cubic Ba2SnTiO6 [Fm-3m, no. 225] | rigid-ion Morse (force field) | average volume per atom: 13.4 A^3/atom
B2O3-I, initial structure: P3121 | PBEsol | frequency of the lowest Γ-point optical mode (negative values denote imaginary frequencies): 112.2 cm-1 | mean electronic dielectric constant ε_∞: 2.894 | direction-averaged n(0): 1.701 | optical birefringence (extraordinary minus ordinary): -0.018 [experiment: refractive index 1.648 (hexagonal, at 589 nm, only one index listed), size of the birefringence 0.033 (hexagonal)]
orthorhombic TaCoNi [Cmcm, no. 63] | HSE06 | average volume per atom: 12.7 A^3/atom
monoclinic Mg2GeSiO6 [Cc, no. 9], uniaxial [001] strain of -2.4% | r2SCAN | cell parameter a: 9.510 angstrom | lattice constant b: 8.957 angstrom | lattice parameter c: 4.953 angstrom | crystallographic density D_x: 3.939 g cm⁻³ | mean distance to the closest neighbouring atom: 1.741 angstrom | d_min(Mg–first shell): 1.980 angstrom
trigonal Ca3Mg2Cu2As4 [P-3m1, no. 164] | optB88-vdW | E_f: -0.95 eV per atom
tetragonal Ca2CuGa3Al4 [P-4m2, no. 115] | r2SCAN | K_0: 69 GPa
K2PdF6 [Fm-3m] | HSE06 | average volume per atom: 16.3 A^3/atom [experiment: K2PdF6 (P-3m1): volume 14.68 Å³/atom (diffraction)]
orthorhombic CuCo5 [Cmmm, no. 65] | PBEsol (remark: without LO-TO splitting) | highest optical phonon frequency at Γ: 273 cm-1
Sr2CoGe [R3m] | HSE06 (remark: without LO-TO splitting) | highest optical phonon frequency at Γ: 200 cm-1
tetragonal CoPtNi3Al5 [P4mm, no. 99], P4mm ordering, 9% unlike pairs | MACE-MPA-0 (machine-learned potential) | configurational energy relative to the ordered P4mm structure containing 18% unlike pairs: 2.020 meV/atom
orthorhombic Sn3Pb3C4Ge2 [Pmm2, no. 25], uniaxial [100] strain of -1% | r2SCAN | average DOS within approximately ±0.4 eV of the Fermi level: 0.141 states/eV per atom | strain energy E_s: 0.911 meV/atom | applied uniaxial stress (σ > 0 for tension): -1.317 GPa
triclinic Cu3AgNb4O12 [P1, no. 1] | rMS-RPBEl (remark: doubtful) | direction-averaged hole mass m_h (harmonic mean): 2.488 m_0
SnPTe3 [Pm], Pm order with 67% unlike pairs | r2SCAN | average volume per atom: 31.4 A^3/atom
Ba5SrTi4O14 [Amm2], +1% uniaxial strain along [001] | r2SCAN | average volume per atom: 14.1 A^3/atom
cubic BaCa3O4 [Pm-3m, no. 221], at the lattice parameters of SrCa3O4 | HSE06 (remark: doubtful: two programs disagree under PBEsol) | C11: 269.7 GPa | VRH Poisson's ratio: 0.287 | polycrystalline P-wave velocity: 7.238 km s⁻¹
LuCo3CuC [P6/mmm], -0.8% uniaxial strain along [0001] | r2SCAN | cell parameter a: 4.955 angstrom | lattice parameter c: 6.563 angstrom | crystallographic density D_x: 10.17 g cm⁻³ | mean distance to the closest neighbouring atom: 2.162 angstrom | d_min(Lu–first shell): 2.791 angstrom | distance from lutetium to the furthest atom in its first coordination sphere: 3.281 angstrom